| crystal | symmetry | system | functional | remark | result | experimental value |
|---|---|---|---|---|---|---|
| Sb2Se3 | Pnma | sheet, 1 layer | PBE+D3(BJ) | - | ionization energy 5.2 eV | Sb2Se3 (orthorhombic, Pbnm setting, Pnma): ionisation energy 5.13 eV ((100) face, XPS valence band edge and secondary electron cut-off) |
| YScAl4N6 | Cm | - | r²SCAN | - | unit-cell parameter a 5.697 angstrom; b lattice parameter 9.965 angstrom; lattice constant c 5.064 angstrom | - |
| willemite-II Si3N4 | - | Ga dopant on a Si site, 1-in-12 replacement | PBEsol | doubtful | net spin magnetisation per cell 0.004 μB; maximum local spin moment 0.000 μB | - |
| AuCuIn4 | I422 | - | r²SCAN+rVV10 | - | mean density of states in a window of roughly ±0.4 eV centred on EF 0.329 states/eV per atom | - |
| alpha-NaFeO2-type KBiS2 | - | (10-10) face, d_slab = 3.6 Å | PBE | - | E_surf 0.4 J/m2 | - |
| W4Se7S | - | sheet | PBE | doubtful | electron affinity (EA) 3.5 eV | - |
| monoclinic HfO2 | - | (001) face, d_slab = 10.3 Å | TPSS | - | electron affinity (EA) 3.0 eV | HfO2 (phase not stated): electron affinity 2.5 eV |
| Fe2PtPd | Pmmm | - | SevenNet-l3i5 (machine-learned potential) | - | formation enthalpy -0.2 eV/atom | - |
| Na6ZnGa2 | C2/m | - | AM05 | doubtful: it includes the strain energy of another functional's geometry | formation enthalpy 0.0 eV/atom | - |
| ordered Cd0.5Zn0.5Te | P3m1 | (11-20) face, d_slab = 8.8 Å | SevenNet-0+D3(BJ) (machine-learned potential) | - | E_surf 0.3 J/m2 | - |
| GaP | - | (110) face, d_slab = 13.5 Å | HSE06@PBE | - | calculated band gap 1.6 eV | GaP (F-43m): band gap 2.24 eV (p-type) |
| ScAlO3 | R32 | Si dopant on an Al site, 1-in-8 replacement | PBE | doubtful: it includes the strain energy of another functional's geometry | substitutional energy 3.6 eV | - |